| Formula | Space group | System | experiment | Method | Result |
|---|---|---|---|---|---|
| hexagonal GaInO3 | - | at the lattice parameters of LuGaO3 | - | PBEsol | electron effective mass 0.18 m_e |
| trigonal CdHgSTe | P3m1, No. 156 | +1.5% strain along [11-20], no Poisson relaxation | - | PBEsol | average nearest-neighbor distance 2.625 angstrom; minimum first-shell distance around S 2.555 angstrom; longest S–neighbour distance in the first coordination sphere 2.625 angstrom |
| trigonal NbO6Sn2 | P-3m1, No. 164 | - | - | PBE | volume per atom 11.3 Å3/atom |
| beta-O3Te | - | +1.12% [0001]/[11-20] shear strain | - | PBE+D4 | computed minimum vertical band gap 1.392 eV |
| InGa2Al3N6 | P3m1 | -0.8% biaxial strain in the (10-10) plane | - | PBE | c-axis length 15.69 angstrom; density 4.944 g/cm3; average nearest-neighbor distance 1.929 angstrom; minimum first-shell distance around Ga 1.966 angstrom; longest Ga–neighbour distance in the first coordination sphere 1.972 angstrom; strain perpendicular to the (10-10) plane 0.518 % |
| ilmenite-type LiNbO3 | R-3, No. 148 | +1.2% (0001) biaxial strain | - | PBE | elastic strain energy 2.634 meV/atom; average in-plane normal stress (+ tensile, − compressive) 3.308 GPa |
| trigonal MgO4Zn3 | P3m1, No. 156 | +1% biaxial strain parallel to (0001), zero out-of-plane strain | Mg0.25Zn0.75O (alloy, wurtzite, P63mc): band gap 3.8 eV (film, 300 K, optical absorption) | r2SCAN | computed minimum vertical band gap 1.643 eV |
| rock-salt SrTe | Fm-3m, No. 225 | +1.6% biaxial strain parallel to (001), zero out-of-plane strain | - | PBEsol | orientationally averaged effective hole mass (harmonic average) 0.336 m_e; elastic strain energy 5.335 meV/atom; average in-plane normal stress (+ tensile, − compressive) 1.395 GPa |